Simulation summary

Task: estimate the PBEsol result for an isolated sheet of Ga2InTeSe2 (uniaxial ΔL/L0 = +3% along the in-plane direction orthogonal to a shortest lattice vector).
Answer: directional harmonic mean hole mass ⟨1/mh*⟩⁻¹ 0.221 m₀, strain energy per atom 4.889 meV/atom and uniaxial membrane stress (negative in compression) 1.618 N/m

Q: What does rVV10 give for Ne (space group No. 229) (ε_biax = +3% in the (001) plane, all other strains zero) (remark: doubtful: two programs disagree under rVV10)?
A: The directional harmonic mean hole mass ⟨1/mh*⟩⁻¹ is 5.426 m₀ and the strain energy per atom is -1.877 meV/atom.

In the lab, CuAlO2 (delafossite 3R, R-3m) shows a hole mass of 0.9 m_e (single crystal, in the basal plane, 300 K, ARPES).
Task: estimate the r²SCAN+D3(BJ) result for 2H-CuAlO2 (space group P63/mmc) (remark: doubtful).
Answer: directional harmonic mean hole mass ⟨1/mh*⟩⁻¹ 4.925 m₀

Q: What does rev-vdW-DF2 give for Cu2MgSiSe4 (space group No. 121)?
A: The directional harmonic mean hole mass ⟨1/mh*⟩⁻¹ is 0.305 m₀.

Task: estimate the vdW-DF result for SnC2N2Se2 (space group No. 2) (2 GPa) (remark: doubtful).
Answer: directional harmonic mean hole mass ⟨1/mh*⟩⁻¹ 0.582 m₀

Task: estimate the r²SCAN+rVV10 result for W3S2Se2Te2 (space group P3m1) (at 1 GPa).
Answer: directional harmonic mean hole mass ⟨1/mh*⟩⁻¹ 1.021 m₀

Task: estimate the SCAN+rVV10 result for post-perovskite MgGeO3 (8 GPa).
Answer: directional harmonic mean hole mass ⟨1/mh*⟩⁻¹ 1.666 m₀

Q: What does PBEsol give for SnAuAgO2 (space group No. 15)?
A: The directional harmonic mean hole mass ⟨1/mh*⟩⁻¹ is 0.401 m₀, the Hill shear modulus is 17.92 GPa, the isotropic Young's modulus in the Voigt–Reuss–Hill (VRH) scheme is 49.25 GPa, the Poisson's ratio νH in the Hill approximation is 0.374 and the longitudinal sound velocity vl (polycrystalline) is 3.093 km/s.